formula & space group & case & functional & remark & result & observed \\
\hline
MgCd2Se3 & Cmc21 & +1% biaxial strain in the (001) plane & GGA-PBEsol & - & mean atomic volume 28 Å3/atom & - \\
cubic InGeSb & P2$_1$3 & lattice parameters set to AuGeSb values & GGA-PBEsol & without LO-TO splitting & highest phonon wavenumber at q = 0 (without LO–TO splitting) 228 cm^-1 & - \\
Al3AsSb2 & I-4m2 & -1.5% uniaxial strain along [001] & r2SCAN meta-GGA & - & a-axis lattice constant 4.277 Å; unit-cell parameter c 17.75 Å; ρ$_{calc}$ 4.084 g/cm³; mean nearest-neighbour (NN) spacing 2.580 Å; shortest center-to-vertex distance in the Sb coordination polyhedron 2.645 Å; distance from antimony to the furthest atom in its first coordination sphere 2.646 Å & - \\
rhombohedral Li$_2$CdSnBr$_6$ & R3 & ε$_{biax}$ = -0.75% in the (10-10) plane & HSE06 hybrid DFT & - & lowest q = 0 optical phonon frequency ν$_{opt}$ (minus sign if imaginary) 47.43 cm^-1 & - \\
CoNiRu4 & P4/mmm & - & MACE-MPA-0 (machine-learned potential) & - & lowest q = 0 optical phonon frequency ν$_{opt}$ (minus sign if imaginary) 86.57 cm^-1 & - \\
trigonal TiTaN$_2$ & P-3m1 & - & GGA-PBEsol & without LO-TO splitting & highest phonon wavenumber at q = 0 (without LO–TO splitting) 547 cm^-1 & - \\
orthorhombic TiRhSi & Pnma & - & mBEEF & - & near-Fermi-level density of states (DOS, window half-width ≈ 0.4 eV) 0.684 states/eV per atom & - \\
rhombohedral Zr$_5$C & R-3m & - & PET-OMAD-S (machine-learned potential) & without LO-TO splitting & highest phonon wavenumber at q = 0 (without LO–TO splitting) 597 cm^-1 & - \\
hexagonal potassium lanthanum sulfide & P6$_3$/mmc & - & HSE06 hybrid DFT & - & calculated electronic band gap 3.5 eV & KLaS2 (R-3m): band gap = 3.82 eV (doped, band edge in photoluminescence excitation) \\
tetragonal K$_2$AlTlTe$_4$ & I-42m & - & HSE06 hybrid DFT & - & calculated minimum direct band gap 1.573 eV & - \\
trigonal CMo$_2$ & P-3m1 & - & vdW-DF-cx & - & near-Fermi-level density of states (DOS, window half-width ≈ 0.4 eV) 0.530 states/eV per atom & - \\
tetragonal SbSeO & I4/mmm & - & rMGGAC & doubtful: the gap is so narrow that the bands may be inverted & directionally averaged hole effective mass (harmonic mean) 0.541 m0 & - \\
Ca2BiCl & R-3m & - & PBEsol+D3 & doubtful: it includes the strain energy of another functional's geometry & heat of formation -1.4 eV atom⁻¹ & - \\
monoclinic Ag$_2$CuAl$_3$ & Pm & - & EAM (force field) & doubtful: it relaxed to a cell whose proportions differ from the given one's by over 8% & incompressibility 117 GPa & - \\
K3NaC4N4 & Fmm2 & - & vdW-DF3-opt1 & doubtful & directionally averaged hole effective mass (harmonic mean) 4.380 m0 & - \\
monoclinic Sr$_2$ZnO$_2$Cl$_2$ & C2/m & - & r2SCAN meta-GGA & without LO-TO splitting & highest phonon wavenumber at q = 0 (without LO–TO splitting) 719 cm^-1 & - \\